[GGA-PBE] ordered YSc0.5In0.5N2 [R3m], +0.5% biaxial strain in the (11-20) plane: hole mass (harmonic mean over directions) = 0.441 m_e, energy relative to the unstrained cell = 0.669 meV/atom, mean in-plane stress, positive in tension = 1.730 GPa
[SevenNet-l3i5 (machine-learned potential)] δ-vanadium(III) nitride: longitudinal speed of sound in a polycrystal = 7.860 km/s, transverse speed of sound in a polycrystal = 2.562 km/s, elastic Debye temperature = 421.0 K [experimental value: Debye temperature = 420 K (B1, calorimetric, computed per mole of metal atoms only, low-temperature specific heat)]
[GGA-PBEsol] NiPd2PtSi4 [P4mm], -2.4% biaxial strain in the (001) plane (remark: doubtful: the k-mesh, or the interpolation on it, may be too coarse): density of states within about 0.2 eV of the Fermi level = 0.277 states/eV per atom
[r²SCAN+rVV10] calomel (mercury monochloride): hole mass (harmonic mean over directions) = 1.210 m_e, elastic constant C11 = 24.10 GPa, elastic constant C12 = 24.09 GPa, elastic constant C13 = 21.32 GPa, elastic constant C33 = 85.98 GPa [experimental value: C11 = 18.9 GPa (calomel, single crystal, 293 K), C12 = 17.2 GPa, C13 = 15.6 GPa (calomel, single crystal, 293 K), C33 = 80.1 GPa (Brillouin scattering)]
[r²SCAN] monoclinic tungsten diphosphide: volume = 14.7 Å³/atom [experimental value: volume = 14.60 Å³/atom (diffraction)]
[r²SCAN] Sn2C5Si [P3m1]: calculated band gap = 0.00 eV
[GGA-PBE] WZrN [P3m1]: density of states within about 0.2 eV of the Fermi level = 0.327 states/eV per atom, mean Fermi velocity = 6.069 10⁵ m/s, shear modulus (Hill average) = 116.8 GPa, Young's modulus (Hill average) = 299.7 GPa, elastic constant C11 = 397.6 GPa, elastic constant C12 = 103.2 GPa
[r²SCAN+rVV10] SbB7P8 [Pmm2]: calculated band gap = 0.00 eV
[GGA-PBE] indium orthoniobate (InNbO4) [P2/c], +3.6% shear strain between [001] and [010]: mean distance to the nearest neighbour = 1.965 Å, shortest distance from O to its first shell of neighbours = 1.894 Å, longest distance from O to its first shell of neighbours = 2.204 Å
[PBE0@PBE] RuLaSr2O6 [R-3], +3% biaxial strain in the (11-20) plane, other dimensions held: calculated band gap = 3.09 eV
[HSE] NaY2FeO6 [R-3], +3% uniaxial strain along [0001], other dimensions held: largest spin moment on one atom = 2.721 μB
[HSEsol] ordered CuGa0.5Al0.5O2 [Pnnm], -1.5% biaxial strain in the (001) plane: calculated band gap = 3.14 eV [experimental value: unstrained CuGa0.5Al0.5O2 (alloy, R-3m): band gap = 2.84 eV (optical absorption)]
[HSE06@PBE] MgKSb [P4/nmm], -3% biaxial strain in the (001) plane, other dimensions held: calculated band gap = 2.00 eV
[GGA-PBEsol] SnHfCs4Cl12 [R-3m]: electron effective mass = 0.92 m_e
[HSE06@PBE] AgLi5Cl6 [C2/m]: calculated smallest direct gap = 5.367 eV
[LDA] elemental manganese (Mn) [Fm-3m], at 4 GPa (remark: doubtful): density of states within about 0.2 eV of the Fermi level = 1.500 states/eV per atom, mean Fermi velocity = 4.014 10⁵ m/s